Calculated properties

DFT-r2SCAN gives L10 FeNi (P4/mmm) a density of states within about 0.2 eV of the Fermi level of 0.545 states/eV per atom, a mean Fermi velocity of 5.678 10⁵ m/s, a spin polarisation near the Fermi level of -52.38 % and a largest spin moment on one atom of 2.870 μB. Measurements on FeNi (alloy, Fm-3m) find an ordered moment of 2.6 μB (for Fe, neutron diffuse scattering). PET-MAD-S 1.6 (machine-learned potential) gives tetragonal Li2InAlTe4 (I-4) a bulk modulus of 27 GPa. DFT-HSE06 gives an atomically thin sheet of BN a calculated band gap of 5.62 eV. SevenNet-0 (machine-learned potential) gives tetragonal Ta2CN (P4/nmm) (+1% equibiaxial strain in (100)) an energy relative to the unstrained cell of 2.464 meV/atom and a mean in-plane stress, positive in tension of 3.477 GPa. RPBE gives orthorhombic VTa2NbS8 (Pmmm) (-1% equibiaxial strain in (001)) a net moment of 0.12 μB/atom. DFT-r2SCAN gives rhombohedral AlPt (R-3m) (in the unit cell of NiPt) a density of states within about 0.2 eV of the Fermi level of 0.317 states/eV per atom and a mean Fermi velocity of 8.479 10⁵ m/s. DFT (LDA) predicts that cubic Rb2AgSbCl6 has a volume of 27.6 Å³/atom. DFT-PBEsol gives monoclinic ZrTi3Si3Ge (Pm) a lattice constant a of 5.082 Å, a lattice constant b of 3.689 Å, a lattice constant c of 6.635 Å, a density of 5.230 g/cm³, a mean distance to the nearest neighbour of 2.524 Å and a β of the conventional cell of 90.65 °.